Computed values

Crystal	Symmetry	System	Functional	Remark	Result	experiment
K6BeMoO3F8	P3m1	-	r2SCAN	-	net magnetization 0.00 μB per atom	-
CaMgMn2Si2	P4mm	-	r2SCAN	-	volumetric mass density 3.39 g/cm3; energy above the convex hull of competing phases 58 meV/atom; cohesive energy per atom 3.63 eV atom⁻¹; total density of states (TDOS) at E_F 0.22 per eV per atom	-
CoFeO3	R3c	-	r²SCAN+U	-	atomic volume 9.3 Å³ per atom	-
KCoO2	I-42d	-	r²SCAN+U	-	net magnetization 0.00 μB per atom	-
zinc blende manganese(II) selenide	-	-	r2SCAN	-	calculated lowest direct bandgap 2.24 eV	MnSe (F-43m): band gap 3.4 eV (film)
Li3Co5Fe2Se10	P-4m2	-	r2SCAN	-	net magnetization 0.00 μB per atom	-
ZnTh(BO3)2	P-4n2	-	r2SCAN	-	ΔH_f -2.85 eV atom⁻¹	-
SrTc2O6	P42/mnm	-	r2SCAN	-	ΔH_f -1.88 eV atom⁻¹	-
BaMgGeO4	I-4	compare: mixture	BEEF-vdW against the same mixture	-	BEEF-vdW decomposition energy ΔE_d (compound minus competing-phase mixture) 78 meV/atom	-
cubic LaAlO3	Pm-3m	-	DD-r²SCANH with spin-orbit coupling	-	bandgap difference (lowest direct − fundamental, DD-r2SCANH) 0.12 eV	-
cubic perovskite strontium manganite	-	-	r²SCAN+rVV10	-	calculated bandgap energy 1.00 eV	SrMnO3 (4H hexagonal perovskite, P63/mmc): band gap 2.5 eV (film, UV-Vis transmission)
LaFe2O6	P-31m	-	r2SCAN	-	atomic volume 12.0 Å³ per atom	-
Ba2SrAlO4F	P4/nmm	-	r2SCAN	-	volumetric mass density 4.79 g/cm3; energy above the convex hull of competing phases 160 meV/atom; cohesive energy per atom 5.58 eV atom⁻¹	-
NaLiFe2O4	I-4	-	r²SCAN+U	-	atomic volume 12.3 Å³ per atom	-
BaSr2GaO4F	I4/mcm	-	r2SCAN	-	misfit strain for the best symmetry-preserving match to Si(001) 11.5 %; area of the smallest cell lattice-matched to silicon (001) to within 2% 163 Å²; misfit strain ε on Si(001) (optimal simple match with symmetry preserved) 11.5 %; misfit strain for the best simple lattice match to Si(001) 11.5 %	-
B2 ZrCo	Pm-3m	-	PBEsol	the magnetic order is undecided	net magnetization 0.12 μB per atom	-